DFT results

crystal, symmetry, system, experiment, theory, cell volume per atom [Å^3/atom]
Ga₂Se₂Te, C2/m, -, Ga2Se2Te (I41md): volume = 28.26 Å³/atom (diffraction), WC, 23.6
BaSi₂ (barium disilicide), P6/mmm, uniaxially strained by -1% along [11-20], unstrained BaSi2 (P6/mmm): volume = 26.87 Å³/atom (diffraction), PBEsol, 24.1
Y₄Ge₂Br₃Cl, Cm, -, -, rev-vdW-DF2, 28.2
Na₃VS₂Se₂, Fmm2, -, -, PBEsol, 22.7